1. O4 Si1 Sn1 in P2₁: MACE-MPA-0 (machine-learned potential) volume per atom 19 Å³/atom
2. wurtzite silicon carbide, under biaxial strain of -0.75% in the (0001) plane: GW (G0W0@PBE) calculated energy band gap 3.1 eV [experiment: unstrained SiC (2H, P63mc): band gap 3.2 eV]
3. Eu3 Ge16 Ir4 in I4/mmm: PBE+U largest atomic spin magnetic moment 6.740 μB
4. NbSiGeC in R3m: PW91 formation energy 0.3 eV atom⁻¹
5. thortveitite-type indium germanate, [010] axis strained uniaxially by +1%: DFT-PBEsol volume per atom 13 Å³/atom [experiment: unstrained In2Ge2O7 (C2/m): volume 12.54 Å³/atom (diffraction)]
6. Mo1 Te4 W1 in Pm: PBE+D3(BJ) average DOS within approximately ±0.4 eV of the Fermi level 0.335 states/eV per atom
7. Al1 In2 P2 Sb1 in I4̄m2, under biaxial strain of -0.75% in the (001) plane: DFT (LDA) wavenumber of the lowest-lying optical phonon at the Brillouin zone centre (negative if imaginary) 42.90 cm^-1
8. CoWP in Pnma, -1% uniaxial strain along [010]: DFT-r2SCAN a-axis lattice constant 5.785 Å, cell length b 3.691 Å, c-axis lattice parameter 6.698 Å, D_calc 12.71 g/cm³, mean nearest-neighbor separation 2.238 Å, minimum first-shell distance around Co 2.174 Å
9. Zr2S3Te in P3m1, +1.5% biaxial strain in the (0001) plane: DFT (LDA) calculated energy band gap 0.0 eV
10. Gd4Co2In5 in P2/m: PBE+U formation energy -0.3 eV atom⁻¹
11. Ru4GeSi in P-6m2, at 4 GPa: DFT-PBEsol volume per atom 13 Å³/atom
12. cubic double perovskite strontium magnesium tungstate: DFT-r2SCAN calculated energy band gap 3.3 eV [experiment: Sr2MgWO6 (phase not stated): optical gap 3.6 eV (absorption onset, approximate)]
13. As1 Ga2 P1 in Cm, [001] axis strained uniaxially by +2%: DFT-PBEsol electron effective mass m* 0.07 m₀
14. Pt4 S3 Se3 Te2 in Pm: DFT-PBEsol a-axis lattice constant 5.064 Å, cell length b 3.749 Å, c-axis lattice parameter 12.97 Å, D_calc 9.230 g/cm³, mean nearest-neighbor separation 2.468 Å, lattice parameter β (conventional cell) 90.55 degrees
15. Cl1 F2 Na1 in R3̄m: DFT-PBEsol volume per atom 16 Å³/atom
16. Mg3 S5 Se1 Zn3 in P3m1: DFT-PBEsol electron effective mass m* 0.18 m₀